{"compound": "TaNb₃O₈", "space_group": "C222, #21", "system": "at 8 GPa", "method": "PBE", "remark": "doubtful: the average over energy may be far from the value at the Fermi level itself, and can even change the other way", "density of states N(E) averaged over approximately EF ± 0.4 eV [states/eV per atom]": 0.190}
{"compound": "Ge₅SiN₈", "space_group": "Pm, #6", "system": "uniaxial strain ε = -2% along [001]", "method": "MACE-MPA-0 (machine-learned potential)", "strain energy [meV/atom]": 2.568, "σ (uniaxial, tension positive) [GPa]": -3.517}
{"compound": "BiSb₃SeTe₅", "space_group": "R3m, #160", "system": "(0001) biaxial strain, ε = -2%", "method": "PBE+D3(BJ)", "cell volume per atom [Å³ per atom]": 30.5}
{"compound": "BaLi₄N₂", "space_group": "I4₁/amd, #141", "method": "PET-MAD-S 1.6 (machine-learned potential)", "cell volume per atom [Å³ per atom]": 14.8}
{"compound": "MoNbTaSi₆", "space_group": "P2, #3", "method": "PET-OMat-S (machine-learned potential)", "cell volume per atom [Å³ per atom]": 14.3}
{"compound": "CdBeSSe", "space_group": "R3m, #160", "method": "PBEsol", "θD from the mean sound velocity [K]": 294.4}
{"compound": "CoB", "space_group": "Cmcm", "system": "+2.4% uniaxial strain along [100]", "method": "PBEsol", "DOS(EF) [states/eV per atom]": 0.368, "average band velocity magnitude at EF [10⁵ m/s]": 3.070}
{"compound": "BaSrZr2O6", "space_group": "P4/mmm", "system": "-1% biaxial strain in the (001) plane", "method": "rigid-ion Morse (force field)", "strain energy [meV/atom]": 4.117, "direction-averaged in-plane stress σip (positive for tension) [GPa]": -4.652}
{"compound": "Be₂Ge", "space_group": "Fm-3m, #225", "system": "(110) biaxial strain, ε = +2.25%", "method": "PBEsol", "remark": "without LO-TO splitting", "top zone-centre optical mode [cm⁻¹]": 377}
{"compound": "NbAl", "space_group": "P4/mmm, #123", "system": "using the AlMn cell parameters", "method": "PBE", "elastic tensor component C33 [GPa]": 418.0, "elastic tensor component C44 [GPa]": 217.5, "ν_VRH": 0.367, "longitudinal acoustic velocity (polycrystalline average) [km s⁻¹]": 7.855, "polycrystalline transverse sound velocity [km s⁻¹]": 3.597, "θD from the mean sound velocity [K]": 510.4}
{"compound": "NiRuPd₂Ge₂", "space_group": "P-6m2, #187", "system": "at 5 GPa", "method": "PBEsol", "cell volume per atom [Å³ per atom]": 13.3}
{"compound": "Mn2FeO3", "space_group": "P2/m", "system": "-1.5% biaxial strain in the (001) plane", "method": "PBE", "cell volume per atom [Å³ per atom]": 10.4}
{"compound": "HfZr2NbO8", "space_group": "P-4m2", "method": "PET-MAD-S 1.6 (machine-learned potential)", "cell volume per atom [Å³ per atom]": 11.0}
{"compound": "zinc-blende GaAs", "space_group": "F-43m, #216", "system": "(110) biaxial strain, ε = -0.75%", "method": "PBE0", "computed band gap [eV]": 1.52, "measured": "unstrained GaAs (cubic, F-43m): band gap = 1.42 eV (direct)"}
{"compound": "AuCrO2", "space_group": "C2/m", "method": "HSE06", "maximum site-projected spin moment [μ_B]": 2.846}
{"compound": "PbAl₂SrO₆", "space_group": "P4/mmm, #123", "method": "SevenNet-l3i5 (machine-learned potential)", "lowest q = 0 optical phonon frequency ν_opt (minus sign if imaginary) [cm⁻¹]": -87.24}
{"compound": "GeTi₃O₈", "space_group": "Pmmm, #47", "method": "r2SCAN", "reciprocal of the direction-averaged inverse hole effective mass [m0]": 1.933}
{"compound": "Mg4SeTe3", "space_group": "P-4m2", "method": "revPBE", "computed band gap [eV]": 2.36}
{"compound": "InCuLiS₃", "space_group": "Imm2, #44", "system": "at 3 GPa", "method": "PBEsol", "cell volume per atom [Å³ per atom]": 17.7}
{"compound": "GeSiN₂O", "space_group": "P2₁, #4", "system": "(100) biaxial strain, ε = +1.5%", "method": "PBE", "CBM effective mass [m0]": 0.42}
{"compound": "Mg2SnZrS2O4", "space_group": "I4/m", "method": "MACE-MPA-0 (machine-learned potential)", "lowest q = 0 optical phonon frequency ν_opt (minus sign if imaginary) [cm⁻¹]": -253.8}
{"compound": "Ge3Si", "space_group": "P-4m2", "method": "Tersoff (force field)", "cell volume per atom [Å³ per atom]": 21.9}
{"compound": "TiHfSr₂O₆", "space_group": "Pmm2, #25", "system": "uniaxial strain ε = -1% along [010]", "method": "PBEsol", "strain energy [meV/atom]": 1.212, "σ (uniaxial, tension positive) [GPa]": -2.837}
{"compound": "Al₂SeS", "space_group": "R3m, #160", "method": "r2SCAN+rVV10", "CBM effective mass [m0]": 0.50}
{"compound": "Cd3S2Se", "space_group": "P-3m1", "method": "r2SCAN", "Hill shear modulus [GPa]": 36.76, "aggregate Young's modulus Y (VRH) [GPa]": 95.31, "elastic tensor component C11 [GPa]": 126.2, "elastic tensor component C12 [GPa]": 53.50, "elastic tensor component C13 [GPa]": 54.41}
{"compound": "Cu3VSeS3", "space_group": "R3m", "system": "+1.5% biaxial strain in the (0001) plane", "method": "PBE0", "computed minimum direct band gap [eV]": 3.147}
{"compound": "BeAu4O6", "space_group": "R-3m", "system": "on the lattice of BeCu4O6", "method": "optB88-vdW", "remark": "doubtful", "density of states N(E) averaged over approximately EF ± 0.4 eV [states/eV per atom]": 0.410}
{"compound": "zinc-blende CdTe", "method": "PBE", "lattice parameter a [Å]": 6.619, "ρ [g/cm³]": 5.497, "mean nearest-neighbour (NN) spacing [Å]": 2.866, "minimum distance from Cd to any other atom [Å]": 2.866, "measured": "a = 6.482 Å (zinc blende), density = 5.86 g/cm³ (cubic)"}
{"compound": "ReSSe", "space_group": "P63mc", "method": "PBE+D3(BJ)", "density of states N(E) averaged over approximately EF ± 0.2 eV [states/eV per atom]": 0.731, "Hill shear modulus [GPa]": 33.41, "aggregate Young's modulus Y (VRH) [GPa]": 83.46, "elastic tensor component C11 [GPa]": 141.9, "elastic tensor component C12 [GPa]": 9.91, "elastic tensor component C13 [GPa]": 36.92}
{"compound": "MoSSe", "system": "sheet, +3.6% uniaxial strain along a shortest lattice vector, other dimensions held", "method": "PBE", "remark": "doubtful", "E_vac − E_CBM [eV]": 4.00}
{"compound": "CsO₃Br", "space_group": "R3m, #160", "method": "PBEsol", "lattice parameter a [Å]": 6.427, "c lattice constant [Å]": 8.241, "ρ [g/cm³]": 4.407, "mean nearest-neighbour (NN) spacing [Å]": 1.987, "measured": "a = 6.506, c = 8.23 Å (hexagonal)"}
{"compound": "WNb", "space_group": "Pm-3m, #221", "method": "MACE-MPA-0 (machine-learned potential)", "Hill shear modulus [GPa]": 84.04, "aggregate Young's modulus Y (VRH) [GPa]": 228.5, "relative energy vs. the Cmmm polymorph [meV/atom]": 10.21}